Calculated properties

InMn₂Hf₃ [#65] | r²SCAN+rVV10 (remark: doubtful: a missing or small moment may come from starting with too little spin, or none) | formation enthalpy: -0.04 eV atom⁻¹
GaRh₄Y₂B₃C₂ [#38] | PET-MAD-S 1.6 (machine-learned potential) | formation enthalpy: -0.55 eV atom⁻¹
CdThNAs [#166], +0.75% uniaxial deformation along [11-20] | PBEsol | atomic volume: 20.3 Å³/atom
cubic zinc peroxide, +3% biaxial strain parallel to (001) | PBEsol | min. optical phonon freq. at Γ (imag. as negative): 116.8 cm^-1
InNaCs₂Br₃Cl₃ [#42] | r2SCAN | formation enthalpy: -1.86 eV atom⁻¹
InAlGa₂As₃Sb [#8] | HISS | calculated band-gap energy: 1.38 eV
Cu₂SrO₂ [#141] | r2SCAN | unit-cell edge length a: 5.458 Å | c: 9.843 Å | crystal density: 5.589 g/cm^3 | mean nearest-neighbour distance: 1.964 Å | shortest Cu–neighbor distance in the first coordination shell: 1.841 Å | longest Cu bond length in the first coordination shell: 1.841 Å; vs lab value: a = 5.48, c = 9.82 Å, density 5.54 g/cm³ (single crystal, X-ray density, X-ray diffraction)
BaNiO3 [P63mc], +2% biaxial strain in the (0001) plane | TASK | calculated lowest direct bandgap: 1.763 eV
HfFe4Pd [F-43m], +6.75% shear strain between [110] and [001] | LDA | DOS within ~0.2 eV of EF: 1.151 states/eV per atom | spin polarization ratio near the Fermi energy: -25.35 % | largest single-site spin moment (m_max): 2.010 μ_B
PtIrMoTa [#47] | r²SCAN+SOC | formation enthalpy: -0.55 eV atom⁻¹
RbCsZn2AsP [C2/m] | HSE06 | atomic volume: 28.9 Å³/atom
SrAsH [#160] | GLLB-SC | electron effective mass: 0.41 m0
Si₅C₃SnGe [#8] | PBEsol | formation enthalpy: 0.14 eV atom⁻¹
Sn₂Ni₃Cu₃ [#69] | PBEsol (remark: doubtful: the cell and its end members may not have kept one structure) | mixing energy relative to Ni₃Sn and Cu₃Sn in the Pm-3m structure: -0.996 meV atom⁻¹
HfSnO4 [I-4m2], -0.8% biaxial strain in the (110) plane | r2SCAN | unit-cell edge length a: 3.963 Å | c: 10.50 Å | crystal density: 7.276 g/cm^3 | mean nearest-neighbour distance: 2.047 Å | shortest Hf–neighbor distance in the first coordination shell: 2.050 Å | longest Hf bond length in the first coordination shell: 2.125 Å
CaAuB [P-6m2] | r²SCAN+rVV10 (remark: doubtful) | ⟨vF⟩: 5.900 10⁵ m/s
AlPtCoTi [#119] | SCAN | ⟨vF⟩: 2.957 10⁵ m/s
CdB2TiO6 [R-3] | r²SCAN+rVV10 | atomic volume: 10.0 Å³/atom
PrTeF [#129] | SevenNet-l3i5 (machine-learned potential) | formation enthalpy: -2.63 eV atom⁻¹
silicon phosphide [#164], +1% biaxial strain parallel to (0001) | PET-OMat-S+D3(BJ) (machine-learned potential) | average lattice thermal conductivity at 300 K: 54.28 W/mK | in-plane (⊥ c) lattice thermal conductivity at 300 K: 78.62 W/mK | c-axis phonon thermal conductivity κph at T = 300 K: 5.597 W/mK | direction-averaged lattice contribution to the thermal conductivity at 300 K with every element isotopically pure: 55.63 W/mK
Ca2Cu2Ga [C2/m] | PBEsol | atomic volume: 20.0 Å³/atom
Au2Cu [I4/mmm] | PBEsol | (ρλ)_ab: 8.011 10⁻¹⁶ Ω m² | out-of-plane (c-axis) ρλ product: 8.698 10⁻¹⁶ Ω m²
HgCd₆Se₃Te₄ [#160] | r2SCAN | formation enthalpy: -0.57 eV atom⁻¹
GaRuZn [#47], keeping the MgRuGa lattice | PBEsol | DOS within ~0.2 eV of EF: 0.536 states/eV per atom | ⟨vF⟩: 5.283 10⁵ m/s | free-carrier plasma energy averaged over all directions: 5.460 eV | orientationally averaged ρλ figure of merit: 11.52 10⁻¹⁶ Ω m²